Simulation summary

formula	space group	case	theory	formation energy [eV/atom]	experiment
LiBa$_{4}$Ta$_{3}$O$_{12}$	P6$_{3}$mc, no. 186	-	DFT (LDA)	-3.3	-
aluminum antimonide	F-43m, no. 216	-	r²SCAN+D4	-0.2	formation enthalpy = -50.2 kJ/mol, or -0.26 eV/atom (cubic, 298 K)
pyrite-type silicon diarsenide	-	-	HSE06+D3	-0.1	SiAs2 (Pbam): formation enthalpy = -11.1 kJ/mol (298 K, direct synthesis drop calorimetry)
rock-salt barium monoxide	-	-	BLYP	-2.7	formation enthalpy = -553.5 kJ/mol (NaCl type, 298 K)
chalcostibite copper antimony disulfide	-	-	vdW-DF-cx	-0.3	formation enthalpy = -126.9 kJ/mol (powder, 298 K, EMF with a Cu+ solid electrolyte)
diiron arsenide	P4/nmm, no. 129	-	DFT (r2SCAN)	0.0	-
La$_{4}$Cu$_{6}$MnS$_{10}$	P-1, no. 2	-	MS2	-1.3	-
NaH	Fm-3m	-	SCAN	-0.3	formation enthalpy = -56.275 kJ/mol (298.15 K)
AlB2-type terbium diboride	-	on the r2SCAN structure	RPA	-0.7	-
InSb$_{2}$Se$_{4}$Br	C2/m, no. 12	-	r²SCAN, corrected for spin-orbit coupling	-0.5	-
cesium triborate	P2$_{1}$2$_{1}$2$_{1}$, no. 19	-	DFT (r2SCAN)	-2.6	-
Bi4Si3O12	I-43d	-	r²SCANh	-2.2	-
Pb$_{3}$BiV$_{3}$O$_{12}$	Cc, no. 9	-	r²SCANh	-2.1	-
spinel cadmium chromium sulfide	Fd-3m, no. 227	-	revPBE	-0.7	-
α-cesium lead trichloride	-	-	optB86b-vdW	-1.7	-
CaMg2	P63/mmc	-	hybrid DFT (HSE06)	-0.1	formation enthalpy = -39.4 kJ/mol (by acid solution calorimetry)
hexagonal Pd$_{2}$Ge	-	-	RPBE	-0.5	-
corundum-type Ti2O3	R-3c	-	r²SCAN+U	-3.1	formation enthalpy = -1521 kJ/mol, or -3.153 eV/atom (298 K, Kubaschewski thermochemical tables)
tetradymite-type Sb$_{2}$Te$_{2}$Se	-	-	vdW-DF3-opt2	-0.2	-
KZn4(BO3)3	P2/c	-	SCAN	-2.1	-
Ba$_{4}$Ga$_{4}$SnSe$_{12}$	P-42$_{1}$c, no. 114	-	BEEF-vdW	-1.2	-
KB6	Pm-3m	-	HSE06+D3	0.0	-
alpha-manganese arsenide	P6$_{3}$/mmc, no. 194	-	r²SCAN0	-0.5	formation enthalpy = -59 kJ/mol (single crystal, 298.15 K)
Ba5Ta4O15	P-3m1	-	BEEF-vdW	-3.1	-
defect chalcopyrite mercury gallium selenide	-	-	optB88-vdW	-0.5	-
phase II cesium nitrate	-	-	DFT-PBE	-1.0	formation enthalpy = -506 kJ/mol (298 K)
InI	Cmcm	-	DFT-PBE	-0.5	formation enthalpy = -116.3 kJ/mol, or -0.6027 eV/atom (298 K)
PbTaSe$_{2}$	P-6m2, no. 187	-	vdW-DF-cx	-0.7	-
Hf2InC MAX phase	P63/mmc	-	vdW-DF3-opt2	-0.8	-
disodium oxide	Fm-3m, no. 225	-	rev-vdW-DF2	-1.3	formation enthalpy = -99 kcal/mol (298 K)
Li$_{2}$MoO$_{3}$(TeO$_{3}$)	P2$_{1}$/c, no. 14	-	DFT-PBEsol	-1.9	-
sinoite (disilicon dinitride oxide)	-	-	SCAN	-1.8	formation enthalpy = -925 kJ/mol (sinoite, 298.15 K)